First-principles data

Formula, Symmetry, System, Method, Work function φ [eV], measured
Ba2PdP3, "P21/c, #14", "(0 1 0) face, P-terminated, with PdP2 beneath", r²SCAN+rVV10, 4.03, -
Zr6FeTe2, "P-62m, #189", "(11-20) face, Zr-terminated, with 2 Zr beneath", r2SCAN meta-GGA, 3.46, -
FeNb3S6, P6322, "(10-10) surface, ending in Nb2S4 over FeNb2S4", r2SCAN meta-GGA, 4.37, -
YFe2Ge2, "I4/mmm, #139", "(1 0 1) face, Fe-terminated, with Ge beneath", r2SCAN meta-GGA, 4.45, -
hcp gadolinium metal, "P63/mmc, #194", "(0001) face, Gd-terminated, with Gd beneath", r2SCAN meta-GGA, 3.65, "work function = 3.3 eV ((0001) face, 295 K, angle-resolved photoemission with synchrotron radiation)"
FeCoAl2, I4/mmm, "(112) surface, ending in FeCoAl2 over FeCoAl2", r2SCAN meta-GGA, 4.57, -
SmRh3B, Pm-3m, "(110) surface, ending in half a plane of Rh over SmRhB", r2SCAN meta-GGA, 3.89, -
Sr2FeReO6, I4/m, "(100) surface, ending in half a plane of O over half a plane of O and Sr2FeReO2", r2SCAN meta-GGA, 3.78, -
ScRh2Si2, "I4/mmm, #139", "(1 0 1) face, terminated by a half layer of Sc, with Rh beneath", r2SCAN meta-GGA, 3.89, -
Hg3Te2Se, "Imm2, #44", "(0 1 1) face, Te-terminated, with Hg beneath", r²SCAN+rVV10, 4.10, -
Ta5Al3C, "P63/mcm, #193", "(10-11) face, TaAl-terminated, with TaAl and TaAl beneath", r2SCAN meta-GGA, 4.02, -
LiErGe, "P-62m, #189", "(10-10) face, Er-terminated, with Ge beneath", r2SCAN meta-GGA, 2.93, -
WRu3, "P63/mmc, #194", "(10-11) face, WRu-terminated, with 2 Ru beneath", r2SCAN meta-GGA, 4.54, -
ε-tungsten semicarbide, -, "(11-21) face, C-terminated, with 3 W beneath", r2SCAN meta-GGA, 4.77, "W2C (phase not stated): work function = 4.58 eV (Richardson value, A = 190 A/cm2K2, thermionic emission)"
Y14ScIn, P4/mmm, "(101) surface, ending in Y7In over Y7Sc", r2SCAN meta-GGA, 3.52, -
Zr3PbO, "Cmcm, #63", "(0 0 1) face, ZrPb-terminated, with Zr beneath", r2SCAN meta-GGA, 3.86, -
dinickel germanide, "P63/mmc, #194", "(10-10) face, NiGe-terminated, with 2 Ni beneath", r2SCAN meta-GGA, 4.84, -
Ti5Si, "R32, #155", "(10-11) face, terminated by a half layer of Ti, with Ti and Si beneath", r2SCAN meta-GGA, 3.25, -
DyCu4Au, "F-43m, #216", "(1 1 0) face, terminated by 2 Cu, with DyCu2Au beneath", r2SCAN meta-GGA, 4.30, -
ScAgInSn, "Pmmm, #47", "(1 1 1) face, ScAgInSn-terminated, with ScAgInSn beneath", r2SCAN meta-GGA, 4.07, -
ScPdPtGa, "F-43m, #216", "(1 0 0) face, PdPt-terminated, with ScGa beneath", r2SCAN meta-GGA, 4.87, -
Fe2NiPdN, "P4/mmm, #123", "(0 0 1) face, NiPd-terminated, with Fe2N beneath", r2SCAN meta-GGA, 4.50, -
Rh3PtGe4, "Pm, #6", "(1 0 -1) face, Ge-terminated, with Ge and 2 Rh beneath", r2SCAN meta-GGA, 4.91, -
CrRhSnO6, "P42nm, #102", "(0 0 1) face, terminated by a half layer of CrO2, with SnO2 beneath", r2SCAN meta-GGA, 5.60, -